When Sr2HfZrO6 [P4/mmm] is calculated with SevenNet-0 (machine-learned potential), the ΔEf is -3.31 eV per atom.
We ran PBEsol on Al2AsSb [R3m] (+3.6% shear strain between [0001] and [1-100]) (remark: without LO-TO splitting) and found that its top zone-centre optical mode is 355 cm⁻¹.
We ran MACE-MPA-0 (machine-learned potential) on MgZn5O6 (magnesium zinc oxide) [Cm, #8] (+2.4% (001) biaxial strain) and found that its strain energy Es is 8.783 meV per atom and its avg. in-plane stress (+ = tension) is 4.566 GPa.
When ordered Ga0.125Al0.875N [Cm, #8] is calculated with PET-OMAD-S (machine-learned potential), the atomic volume is 10.6 Å3/atom.
When PbSi7C8 [P3m1, #156] is calculated with SevenNet-0 (machine-learned potential), the atomic volume is 11.3 Å3/atom.
We ran SCAN on Pb3VMnO8 (lead vanadium manganese oxide) [R3m, #160] (remark: doubtful: it includes the strain energy of another functional's geometry) and found that its ΔEf is -1.78 eV per atom.
When ordered Mg0.25Zn0.75O [P3m1, #156] (-0.75% (10-10) biaxial strain) is calculated with vdW-DF-C09, the theoretical lowest direct band-gap energy E_dir is 1.166 eV. As measured, Mg0.25Zn0.75O (alloy, P63mc) has a band gap of 3.83 eV (film, optical absorption).
We ran PBEsol on Mn6RuPd [P-6m2] and found that its unit-cell parameter a is 5.115 Å, its length of lattice vector c is 3.984 Å, its mass density is 9.882 g/cm^3, its average nearest-neighbor distance ⟨dNN⟩ is 2.408 Å, its smallest first-neighbour distance of ruthenium is 2.547 Å and its largest Ru–ligand distance in the first coordination shell is 2.560 Å.